Simulation summary

harmonic transition-state theory on r²SCAN+rVV10//rev-vdW-DF2 gives the reaction Al(hfac)Cl2* → AlCl2* + hfac* on Al-terminated θ-CuAl2(001) (hfac: hexafluoroacetylacetonate) (remark: the same calculation in rev-vdW-DF2 missed its lab check on barriers; DFT didn't follow the whole path) a log10 of the forward rate coefficient in s⁻¹ at 200 °C of 3.6, a log10 of the forward rate coefficient in s⁻¹ at 300 °C of 5.4, a log10 of the forward rate coefficient in s⁻¹ at 400 °C of 6.6 and a reactive sticking coefficient at 300 °C (log10) of 0.0.

LDA predicts that a stack of MoS2, WS2 and MoS2 (bottom to top) in AbA BaB AbA stacking (sites lettered from the bottom, anions in capitals, strained to a common lattice) (remark: not checked against measurements) has a lattice constant of 3.124 Å, a potential step (top vacuum minus bottom vacuum) of 0.0 mV and a 2D electric polarization along the upward surface normal of 0.000 pC/m.

optB88-vdW on rev-vdW-DF2 geometries predicts that an ordered monolayer of the carboxylic acid C12H24O2 (R-COOH → RCOO* + H*, R = undecyl, H* on a surface anion) on bare monoclinic WO3(001) (1.84 molecules per nm², 1 per cell) (remark: not checked against measurements; protons moved, so the layer isn't quite the equation's product) has an energy of reaction per attached molecule starting from the unfunctionalised substrate and the gas (negative if downhill) of -2.45 eV.

ωB97M-V/SMD//B3LYP-D4 predicts that the aqueous cleavage of the Si-N bond of Si(NH2)3-NHSiH3 (a cluster model of silicon nitride) by H2F3⁻ (3 further explicit waters, etchant at 1 mol/L, associative path) (remark: this method missed its lab check) has an electronic energy of the product complex relative to the isolated reactants of -159.6 kJ/mol.

rev-vdW-DF2//r²SCAN+rVV10 gives Si2Cl6 adsorbed on non-crystalline SiO2 after drying, with strained, exposed Si atoms and 1.4 free OH per square nanometre (coverage 0.69 per nm², reacted: split into Si2Cl5 (on O) and Cl (on Si), 1 Si-Cl bond opened) (remark: the same calculation in r2SCAN+rVV10 missed its lab check; one small patch, and a learned potential made the glass; the surface is metastable, as it has a lower form; other products may be lower) a ΔE_ads, reactive, from the gas phase (exothermic < 0) of -2.87 eV.

r²SCAN predicts that a Zn atom (bonded to 5 O; 2.53 Å from the defect) at interstitial H (charge -1; as a hydroxyl; nearest metals Zn at 2.5 Å, Ga at 2.8 Å, In at 2.9 Å, Zn at 3.0 Å and Ga at 3.1 Å) in amorphous InGaZnO4 (cooled at 270 K/ps) (remark: such values missed their lab check; a learned potential made the glass; metals trap two of the electrons, and in HSE06 such forms are almost never as stable as charge +1; includes a lasting rearrangement of the glass) has a ⁶⁷Zn quadrupolar coupling constant C_Q of 22.8 MHz and a quadrupole asymmetry parameter η of 0.31.

PBEsol gives the point defect P_O in c-indium oxide (q = +1, with off-site relaxation of the phosphorus atom) a P–In distance (4th nearest In among the neighbors of P and of its original site) of 3.27 Å and a k_stretch(P–In) for the 4th closest In to P among those adjacent to it or to its initial site of 0.3 eV/Å².

harmonic transition-state theory on r²SCAN+rVV10//rev-vdW-DF2 gives the reaction TiCpN* → Ti(Cp)* + N* on N/Ti-terminated TiN(100) (remark: the same calculation in rev-vdW-DF2 missed its lab check on barriers) a log10 of the forward rate coefficient in s⁻¹ at 200 °C of -18.7, a log10 of the forward rate coefficient in s⁻¹ at 300 °C of -13.0, a log10 of the forward rate coefficient in s⁻¹ at 400 °C of -9.0 and a log10(k_rev/s⁻¹) at 300 °C, per site at unit coverages of 11.7.

r²SCAN+rVV10//rev-vdW-DF2 gives CH adsorbed on Rh(111) precovered with 6.0 I per nm² (1.01 nm² cell) (remark: the same calculation in rev-vdW-DF2 missed its lab check on clean surfaces; the slab's lower magnetic state isn't used) a ΔE_form (ref. CH4(g) and H2(g)) of 1.16 eV and a ΔE_ads relative to the clean surface (positive = weaker adsorption) of 0.56 eV.

harmonic transition-state theory on rev-vdW-DF2 predicts that dissociation of adsorbed SiH2CH3 into SiHCH3* and H* on Si-terminated t-MoSi2(112) (tetragonal) (remark: this method missed its lab check on barriers; the saddle has no imaginary mode on a rigid slab) has a log10 of the forward rate coefficient in s⁻¹ at 200 °C of 8.9, a log10 of the forward rate coefficient in s⁻¹ at 300 °C of 9.3, a log10 of the forward rate coefficient in s⁻¹ at 400 °C of 9.6 and a log10(k_rev/s⁻¹) at 300 °C, per site at unit coverages of 7.0.

RPBE//r²SCAN+rVV10 gives the reaction La* + Cl* + CH3COOH(g) → La(CH3COO)* + HCl(g) at a top La atom (originally bonded to 8 Cl) on (10-10) facet of LaCl3 (1.96 nm^2 surface supercell) (remark: not checked against measurements) a ΔE_uptake of the ligand of -0.19 eV.

HSE06 on r²SCAN geometries gives an O atom (bonded to 1 In, 1 Ga and 2 Zn; 2.59 Å from the defect) at an O vacancy holding one H (charge -1; as H on metal; the missing O was bonded to 1 Ga and 2 Zn; nearest metals In at 1.6 Å, In at 1.8 Å, Zn at 1.9 Å, Zn at 3.5 Å and In at 3.6 Å) in amorphous In-Ga-Zn oxide (In:Ga:Zn = 5:1:3) (remark: such values missed their lab check; a learned potential made the glass; it may ionize in a larger cell; metals trap two of the electrons, and in HSE06 such forms are almost never as stable as charge +1) a NQCC C_Q for ¹⁷O of -2.00 MHz.

r²SCAN+rVV10 predicts that the reaction Si-N + HF → Si-F + H-N of one molecule with one Si-N bond in hydrogenated amorphous silicon carbonitride (SiCN:H) with 21% H (modelled as Si46N32C26H28) (at one 1.73 Å bond picked as typical, with the attacked Si bonded to 2 N and 2 C, and the leaving N to 3 Si at angles of 121° and 122° to the bond, before the molecule comes) (remark: the glass is a bond-switching model) has a net Bader charge of the silicon atom under attack of 2.95 e and a Bader charge on the leaving N atom of -2.30 e.

r²SCAN-D4/SMD//B3LYP-D4 gives the aqueous cleavage of the Ga-O bond of Ga(OH)2(H2O)-OGa(OH)2(H2O) (a cluster model of Ga2O3) by Cl⁻ (3 further explicit waters, etchant at 1 mol/L, a path on which the metal first binds the new group) (remark: this method missed its lab check; the change with temperature is unreliable; the metal has fewer neighbors than in many solids, so may react far more easily than its film; the metal may hold too few waters; ωB97M-V's barriers on metals are below measured ones; forms with a further bridge, which can be much lower, were left out) a base-10 logarithm of the per-bond Eyring rate in s⁻¹ at 80 °C and an etchant concentration of 1 mol L⁻¹ of 9.3.

transition-state theory on HSE06-D3(BJ)//r²SCAN+rVV10 with a CCSD(T) cluster correction predicts that the reaction GeH3SiH3(g) + H* → SiH3* + GeH4(g) (exchange with a surface group; the molecule's Si atom gives one of its own H atoms to the leaving group, and takes the surface's) at a surface Si atom on hydrogen-passivated silicon (110) surface (slab area 1.25 nm² per cell) (remark: not checked against measurements) has a lg(r/s⁻¹) per vacant site for reaction from the gas phase at 400 °C and 1 Torr of -11.2, a lg(r/s⁻¹) per vacant site for reaction from the gas phase at 600 °C and 1 Torr of -7.9, a lg(r/s⁻¹) per vacant site for reaction from the gas phase at 800 °C and 1 Torr of -5.9, a lg(r/s⁻¹) per vacant site for reaction from the gas phase at 1000 °C and 1 Torr of -4.4, a log10 of the rate constant (s⁻¹) for reaction from the adsorbed state at 400 °C of -3.1 and a log10 of the rate constant (s⁻¹) for reaction from the adsorbed state at 600 °C of 0.5.

r²SCAN+rVV10 gives antimony-doped Hf0.5Zr0.5O2 in the polar Pca2_1 phase, Sb on 12.5% of cation sites with compensating V_O on 3.12% of O sites (stress-free boundary conditions, one quasirandom Hf14Zr14Sb4O62 simulation cell, whole-cell polarization switching that swaps polar and spacer layers) (remark: not checked against measurements) a barrier height for polarization switching of 47.0 meV per formula unit, a ΔE between final and initial polarization states, E_final − E_initial, with dopants kept on their original sites of 34.8 meV per formula unit and a ferroelectric polarization Ps along c, half of the total reversal 2P_s of 39.6 μC/cm2.

RPBE predicts that Os2LaSi2 [I4/mmm, tetragonal] has a lattice constant a of 4.2562 Å and a lattice parameter c of 10.1296 Å. In experiments on it, a = 4.199 Å.

RPBE on rescaled rev-vdW-DF2 geometries predicts that one Mn atom filling a monovacancy 4.4 Å beneath the Ir(111) surface (remark: the same calculation in rev-vdW-DF2 missed its lab check on pure metals) has a formation energy of substitutional Mn with respect to an isolated Mn atom and elemental solid Ir of -3.92 eV.

harmonic transition-state theory on optB88-vdW//rev-vdW-DF2 gives the reaction HCOOH* → HCO* + OH* on Mo(111) (remark: the same calculation in rev-vdW-DF2 missed its lab check on barriers) a log10 of the forward rate coefficient in s⁻¹ at 200 °C of 12.7, a log10 of the forward rate coefficient in s⁻¹ at 300 °C of 12.8, a log10 of the forward rate coefficient in s⁻¹ at 400 °C of 12.9, a log10(k_rev/s⁻¹) at 300 °C, per site at unit coverages of 5.2 and a reactive sticking coefficient at 300 °C (log10) of 0.0.

harmonic transition-state theory on optB88-vdW//rev-vdW-DF2 gives the reaction Ru(acac)(CO)* → Ru(acac)* + CO* on Ru/Si-terminated CsCl-type RuSi(110) (acac: acetylacetonate) (remark: the same calculation in rev-vdW-DF2 missed its lab check on barriers) a log10 of the forward rate coefficient in s⁻¹ at 200 °C of 5.1, a log10 of the forward rate coefficient in s⁻¹ at 300 °C of 6.7, a log10 of the forward rate coefficient in s⁻¹ at 400 °C of 7.7 and a log10(k_rev/s⁻¹) at 300 °C, per site at unit coverages of 9.4.

r²SCAN+rVV10 predicts that initially clean GaN(10-10) after adsorption of 18.3 F atoms per nm² (0.99 nm^2 surface supercell) (remark: a rebuilt layer, which a real surface needn't reach; from a provisional projection) has an ICOHP_avg,before of retained Ga–N back bonds for surface Ga that ends up bonded to 1 added F of -5.91 eV and an ICOHP_avg,after of retained Ga–N back bonds for surface Ga coordinated by 1 added F of -6.13 eV.

HSE06 gives wurtzite GaN with Ca on 16.7% of the cation sites and Zr on 16.7% of the cation sites (stress-free, one quasi-random Ga32Ca8Zr8N48 cell, single domain) (remark: the same calculation in r2SCAN+rVV10 missed its lab check) a piezoelectric strain coefficient d33 of 11.0 pm/V, a piezoelectric strain coefficient d31 of -4.9 pm/V, a piezoelectric strain coefficient d15 of -4.0 pm/V and an effective piezoelectric coefficient d33,f of a clamped film along c of 6.15 pm/V.

r²SCAN gives the asymmetric 48.2° grain boundary (5 -7 1)/(-1 -1 1) (Σ15) in CsCl-type NiAl (remark: not checked against measurements) a grain-boundary energy γGB of 1.3 J/m².

r²SCAN gives Si (Fd-3m) with Pb on 1.56% of the Si sites (7.7×10²⁰ cm⁻³) (periodic array of neutral dopants, at the undoped r2SCAN lattice, no spin-orbit coupling) (remark: not checked against measurements) an electron–dopant scattering potential (rms matrix element × cell volume) for states 0.58 Å⁻¹ apart and 0.04 eV from the band edge of 27 eV Å³.

ωB97M(2)//PBE0-D3(BJ) gives the gas-phase reaction Si(NMe2)3(NEt2) → SiH(NMe2)3 + EtN=CHMe (remark: not checked against measurements) a ΔH‡_298K for a single step of 309.1 kJ/mol.

DD-RSH-CAM gives the point defect Cu_Ta in tantalum(V) nitride [Cmcm, orthorhombic] (8f Wyckoff site, 6 N neighbours, mean distance 2.09 Å) (remark: this method missed its lab check) a maximum stable charge state, q_max of 2 e and a lowest stable charge state q of -3 e.

RPBE ΔSCF on r²SCAN+rVV10 geometries predicts that a B atom (bonded to 4 H and B) of intact adsorbed B2H6 on Ru(0001) slab with an ordered (2×2) overlayer of O adatoms in threefold hcp positions (¼ monolayer) (at a coverage of 0.99/nm²) (remark: not checked against measurements; at best metastable, as a reacted form is lower) has a B 1s binding energy shift with respect to B bound to 4 H and another B in gaseous B2H6 (adsorbate-free surface's work function added) of -2.56 eV.

r²SCAN+rVV10 gives HfO2 (polar orthorhombic, No. 29) doped with In and Nb on 3.12% and 3.12% of the cation sites respectively (stress-free boundary conditions, one quasirandom Hf30InNbO64 simulation cell, whole-cell polarization switching that swaps polar and spacer layers) a transition-state cell volume normalised by the number of cation sites of 35.17 Å3 and a theoretical E_gap (at the transition state) of 3.99 eV.

HSE06 gives Te on O's site in beta-Ga2O3 [C2/m] (on the O site with 3 Ga neighbours at a mean 1.91 Å, net spin 0 μB at charge +2 and 1 μB at charge +1) (remark: a lower electronic state was found; one charge is never the lowest (negative U); one vibration describes it poorly; such values missed their lab check) a Huang–Rhys factor on the q = +2 potential energy surface, starting from the q = +1 structure of 40, an energy of the effective phonon mode at charge +2, 1D configuration coordinate for the +2/+1 transition of 41 meV, a Huang–Rhys factor on the q = +1 potential energy surface, starting from the q = +2 structure of 52 and an energy of the effective phonon mode at charge +1, 1D configuration coordinate for the +2/+1 transition of 31 meV.

r²SCAN+rVV10 gives one He atom in amorphous Al3O3N network (at rest in the lowest-energy site of one cell, centered 2.54 Å from the nearest atom of the pristine glass, shortest contact He–O 2.57 Å) (remark: a learned potential made the glass) a Bader topological charge of He of -0.02 e, a maximum displacement d_max of any glass atom of 0.05 Å and a glass strain energy of 0.01 eV.

PBE0-D3(BJ)//ωB97X-D3(BJ) predicts that the reactant complex of the gas-phase reaction CoCp(CO)2 + Si(OH)4 → Co(OSi(OH)3)(CO)2 + CpH (singlet; second reactant: a molecular model of a silanol, in a model with no Si-H; surface modeled: silica) (remark: not checked against measurements) has a 298 K enthalpy referenced to the isolated reactants of -28.8 kJ/mol.

rev-vdW-DF2 on r²SCAN+rVV10 geometries predicts that one triplet O2 molecule in Si22C22O33H66 supercell representing low-k OSG (SiCOH) with one terminal methyl per Si (at the migration bottleneck of one glass model, centred 1.5 Å from the nearest atom before gas insertion, tightest contact 2.47 Å from guest O to host H) (remark: not checked against measurements; the glass is a bond-switching model; the search can miss sites where the gas takes an electron or reacts; the gas only turns or shifts at the saddle; the top is approximate, as no saddle converged) has a permeation energy barrier ΔE_perm (top of the easiest pathway through the glass, with the free gas as zero) of 0.17 eV and a diffusion energy barrier ΔE_diff (top of the easiest pathway through the glass, with the lowest-energy site as zero) of 0.38 eV.